HSE06 predicts that Ga2P4SnZn (space group #82) has a calculated smallest valence-to-conduction band separation at the same k-point of 1.89 eV and a calculated band gap including spin-orbit coupling of 1.76 eV.
HSE06 predicts that GaPSZn (space group #160) has a calculated smallest valence-to-conduction band separation at the same k-point of 2.85 eV and a calculated band gap including spin-orbit coupling of 2.75 eV.
In experiments on BLuO3 (phase not stated), the density is 6.9 g/cm³. PBE0 predicts that BLuO3 (space group #74) has a calculated smallest valence-to-conduction band separation at the same k-point of 5.23 eV, a ρ of 6.97 g/cm³ and a decomposition energy (negative if stable) of 401 meV atom⁻¹.
r²SCAN+U gives O7TiV2 (space group #148) a calculated smallest valence-to-conduction band separation at the same k-point of 2.53 eV.
HSE06 gives Ca3P2Pt (space group #62) a calculated smallest valence-to-conduction band separation at the same k-point of 0.46 eV.
r²SCAN+rVV10 gives Te2Se (space group P31) a calculated smallest valence-to-conduction band separation at the same k-point of 0.19 eV.
r2SCAN gives AgB2K2LaO6 (space group #14) a calculated smallest valence-to-conduction band separation at the same k-point of 3.08 eV.
HSE06+D3 gives AgAuSiTe4Zn (space group #82) a calculated smallest valence-to-conduction band separation at the same k-point of 1.35 eV, a ρ of 6.71 g/cm³ and a decomposition energy (negative if stable) of 29 meV atom⁻¹.
HSE06 gives HfO7P2 (space group #19) a calculated smallest valence-to-conduction band separation at the same k-point of 7.32 eV and a calculated band gap including spin-orbit coupling of 7.23 eV.
r²SCAN+U gives O3W2 (space group #167) a calculated smallest valence-to-conduction band separation at the same k-point of 2.09 eV.
In the lab, GeS (Pnma) shows a smallest direct gap of 1.6 eV (single crystal, room-temperature absorption) and a band gap of 1.8 eV (300 K). HSE06 predicts that orthorhombic GeS (space group Pnma) has a calculated smallest valence-to-conduction band separation at the same k-point of 1.56 eV and a calculated band gap including spin-orbit coupling of 0.92 eV.
HSE06 gives Se3Sr (space group #41) a calculated smallest valence-to-conduction band separation at the same k-point of 1.08 eV.